Computed values

crystal; symmetry; case; method; remark; result; expt.
LiAgP2; C2/m; -; DFT-HSE06; -; calculated band gap 0.62 eV; -
tetragonal TiTa2Nb5; No. 139; with the lattice vectors of TiTa2W5; HISS+SOC; -; density of states within about 0.2 eV of the Fermi level 1.061 states/eV per atom; -
Zr2PbGeS6Se2; Cm; -0.5% biaxial strain in the (100) plane; HISS; -; calculated band gap 1.29 eV; -
monoclinic Ca2S3O3; No. 5; -; DFT-HSE06; -; volume 17.5 Å³/atom; -
trigonal CsSrBiBr6; No. 149; -; DFT-r2SCAN; without LO-TO splitting; highest zone-center phonon 159 cm-1; -
tetragonal RuRh2Al3; No. 123; -; DFT (LDA); -; volume 12.9 Å³/atom; -
orthorhombic B3As2Sb; No. 44; +1.5% [010] uniaxial strain; DD-r2SCANH; -; calculated smallest direct gap 1.931 eV; -
tetragonal WMoPt4; No. 123; +2.4% [001] uniaxial strain; DFT-HSE06; without LO-TO splitting; highest zone-center phonon 237 cm-1; -
tetragonal vanadium monophosphide; No. 109; -; DFT-PBEsol; -; lowest optical phonon at the zone centre (negative if imaginary) 233.2 cm⁻¹; -
rhombohedral Mg7ZnO8; No. 166; -; PET-OMat-S+D3(BJ) (machine-learned potential); -; "mean lattice thermal conductivity at 300 K 16.17 W/(m K); lattice thermal conductivity across the c axis at 300 K 19.39 W/(m K); lattice thermal conductivity along the c axis at 300 K 9.738 W/(m K); mean lattice thermal conductivity at 300 K with a single isotope of each element 17.20 W/(m K)"; -
orthorhombic GaAlBP3; No. 44; with the lattice vectors of GaAlBAs3; MACE-MPA-0 (machine-learned potential); -; lowest optical phonon at the zone centre (negative if imaginary) 107.0 cm⁻¹; -
monoclinic silver diphosphide; No. 14; +1% isotropic strain within the (100) plane; DFT-PBEsol; without LO-TO splitting; highest zone-center phonon 462 cm-1; -
SnPSe; Immm; -; optPBE-vdW; -; formation energy -0.04 eV/atom; -
B5PAsSb3; R3m; -1.5% biaxial strain in the (10-10) plane; MS-B86bl; -; calculated smallest direct gap 1.256 eV; -
rhombohedral CaNiLiGa; No. 160; with the lattice vectors of SrNiLiGa; DFT-HSE06; -; lowest optical phonon at the zone centre (negative if imaginary) 108.5 cm⁻¹; -
LiAlSe2; P-4m2; -; DFT-HSE06; -; calculated band gap 2.91 eV; LiAlSe2 (Pna21): band gap 3.6 eV (powder, optical band gap)
orthorhombic V4CrMo5; No. 38; -; DFT-r2SCAN; -; calculated band gap 0.00 eV; -
monoclinic GaAl3PAs3; No. 6; -; PET-OMAD-S (machine-learned potential); -; "shear modulus (Hill average) 37.39 GPa; Young's modulus (Hill average) 95.16 GPa; Poisson's ratio (Hill average) 0.273; Vickers hardness (empirical estimate) 5.646 GPa; longitudinal speed of sound in a polycrystal 5.610 km/s; transverse speed of sound in a polycrystal 3.137 km/s"; -
monoclinic Na2Li2HfO4; No. 12; -; DFT-r2SCAN; -; "lattice constant a 10.94 Å; lattice constant b 3.198 Å; lattice constant c 7.749 Å; density 4.688 g/cm³; mean distance to the nearest neighbour 2.043 Å; β of the conventional cell 127.8 °"; -
cubic Cu7Ge; No. 225; -; DFT-PBEsol; without LO-TO splitting; highest zone-center phonon 251 cm-1; -
tetragonal TiMo2Ga; No. 123; -; DFT-HSE06; -; calculated band gap 0.00 eV; -
tetragonal KNaLi2Se2; No. 99; -; DFT-HSE06; -; formation energy -1.30 eV/atom; -
triclinic NbV3Se10; No. 1; -; DFT-PBEsol; -; "density of states within about 0.4 eV of the Fermi level 0.678 states/eV per atom; energy of mixing from Nb2Se5 and V2Se5 in the C2/c structure 3.645 meV/atom"; -
TiNi2Al; P63/mmc; -; DFT-HSE06; -; density of states within about 0.2 eV of the Fermi level 0.529 states/eV per atom; -
tetragonal Na2GeMoN4; No. 82; -; DFT-r2SCAN; without LO-TO splitting; highest zone-center phonon 974 cm-1; -
MgCdS2; P1; -; WC; -; volume 23.4 Å³/atom; -
B2 VRu; Pm-3m; -; PBEsol+DMFT; -; "largest lasting moment of a d shell in the paramagnet 0.430 μB; largest instantaneous moment of a d shell 1.877 μB; mass enhancement of the quasiparticles 1.365"; -
tetragonal CsRbNa2S2; No. 99; -; WC; -; electron effective mass 0.27 m_e; -
hexagonal copper aluminium disulphide; No. 194; uniaxial strain ∥ [11-20]: +2.4%, transverse dimensions constant; r2SCAN+D3(BJ)-ATM; -; calculated band gap 1.72 eV; unstrained CuAlS2 (I-42d): band gap 3.45 eV
cubic CoCu4Sn; No. 216; -; DFT-HSE06; not the ground state; "density of states within about 0.2 eV of the Fermi level 0.363 states/eV per atom; spin polarisation near the Fermi level -9.03 %; shear modulus (Hill average) 35.74 GPa; Young's modulus (Hill average) 96.59 GPa; elastic constant C11 153.0 GPa; elastic constant C12 85.95 GPa"; -
orthorhombic BaPb3Te4; No. 65; -; MN15; -; calculated band gap 2.58 eV; -
tetragonal Mg3Ti4Al; No. 123; with the lattice vectors of Mg3Sc4Al; DFT-HSE06; -; calculated band gap 0.00 eV; -